Simulation summary

trigonal SrFe2O6 (space group P-31m, No. 162) by hybrid DFT (HSE06) (remark: not the ground state) => volume 12.4 Å³ per atom
rhombohedral HIrS2 (space group R3m, No. 160) by MACE-MPA-0 (machine-learned potential) (remark: doubtful: it relaxed to a cell whose proportions differ from the given one's by over 8%) => bulk modulus 41 GPa
PtCuAgZn (space group P4mm) by DFT (r2SCAN) => density of states within about 0.2 eV of the Fermi level 0.263 states/eV per atom, mean Fermi velocity 9.577 10⁵ m/s, Drude plasma energy (mean over directions) 7.072 eV, Drude plasma energy (in the basal plane) 6.901 eV, Drude plasma energy (along c) 7.402 eV, resistivity times mean free path, ρλ (mean over directions) 10.39 10⁻¹⁶ Ω m²
hexagonal WZrGe2 (space group P-6m2, No. 187), in the unit cell of WTiGe2 by r²SCAN+SOC (remark: doubtful) => density of states within about 0.2 eV of the Fermi level 0.470 states/eV per atom
orthorhombic GeV3C3Sn (space group Amm2, No. 38) by DFT-PBEsol => density 5.466 g/cm³, mean distance to the nearest neighbour 2.030 Å, lattice constant a 3.284 Å, lattice constant b 6.998 Å, lattice constant c 10.05 Å, mean distance from the V site to its first shell of neighbours 1.934 Å
rhombohedral Hf2ZnN (space group R-3m, No. 166) by PET-OMat-S (machine-learned potential) => energy of formation -1.00 eV per atom
rhombohedral Ba2MgN6C6O6 (space group R-3, No. 148) by DFT (r2SCAN) => volume 11.4 Å³ per atom [experimental value: volume = 11.37 Å³/atom (153 K, diffraction)]
monoclinic Cu2ZrS3 (space group C2/m, No. 12) by DFT-PBEsol => elastic Debye temperature 283.2 K
rhombohedral Y3C (space group R-3m, No. 166) by OFR2 => volume 25.1 Å³ per atom
orthorhombic Nb6Cu3Ag (space group Amm2, No. 38), under biaxial strain of -2.25% in the (010) plane, other dimensions fixed by PET-OMat-S (machine-learned potential) => energy relative to the unstrained cell 19.95 meV/atom, mean in-plane stress, positive in tension -9.060 GPa
hexagonal SrAlGa4 (space group P6/mmm, No. 191) by DFT (r2SCAN) => energy of formation -0.27 eV per atom
cubic Ta3NbCo4Ge4 (space group P-43m, No. 215), [110] axis strained uniaxially by +0.5% by DFT (r2SCAN) => lowest optical phonon at the zone centre (negative if imaginary) 120.0 cm⁻¹